First-principles data

- monoclinic Hf4Zn2Sn5 (No. 10): DFT-r2SCAN density of states within about 0.4 eV of the Fermi energy 0.524 states/eV per atom
- Mg2Cd2ZnS5 (Cm): TASK calculated band-gap energy 3.7 eV
- monoclinic ordered Cs0.25Rb0.25K0.5Cl (No. 10): DFT-r2SCAN ΔHf -2.2 eV/atom
- orthorhombic Cu2GeSe3 (copper germanium selenide) (No. 43): DFT-PBEsol density of states within about 0.4 eV of the Fermi energy 0.183 states/eV per atom
- monoclinic Y4SnSbS2 (No. 10), -1.6% biaxial strain in the (010) plane: MACE-MPA-0 (machine-learned potential) atomic volume 25 Å³/atom
- orthorhombic LuRu2GaC (No. 63): PET-OMat-S (machine-learned potential) ΔHf -0.4 eV/atom
- IrF4 (Fdd2), +0.5% biaxial strain in the (100) plane: DFT-r2SCAN atomic volume 13 Å³/atom
- yttrium gallium garnet (Y3Ga5O12): DFT-r2SCAN density 5.788 g cm⁻³, average distance from each atom to its closest neighbor 1.934 Å, a-axis lattice constant 12.28 Å, mean distance between the Ga site and its first-shell neighbors 1.918 Å; vs expt.: density 5.79 g/cm³ (single crystal), a = 12.273 Å